Simulation summary

HSE06 predicts that scandium indium nitride (Sc2InN3) (space group P-3m1, no. 164) (4 GPa) has a calculated Eg of 2.10 eV.

LDA gives ScRhAu2 (space group P4/mmm) (-3% uniaxial strain along [110]) a calculated Eg of 0.00 eV.

PBE0 gives Al2AsPSe8 (space group P1, no. 1) (lattice fixed to that of Sc2AsPSe8) a calculated Eg of 1.80 eV.

HSE12 predicts that barium beryllium arsenide (BaBe2As2) (space group I4/mmm, no. 139) (lattice fixed to that of BaBe2P2) has a calculated Eg of 0.71 eV.

SCAN+rVV10 gives digallium pentatelluride (Ga2Te5) (space group I4/m, no. 87) a calculated Eg of 1.05 eV. Measurements on Ga2Te5 (I4/m) find a smallest direct gap of 1.36 eV (film, optical absorption corrected for scattering).

DD-RSH-CAM gives CdV2O6 (space group C2/m) (on the lattice of ZnV2O6) a calculated Eg of 5.40 eV.

rSCAN predicts that Al6P2AsSb3 (space group P3m1, no. 156) has a calculated Eg of 0.62 eV.

WC gives CdCa2NSb (space group P4/mmm, no. 123) a calculated Eg of 0.00 eV.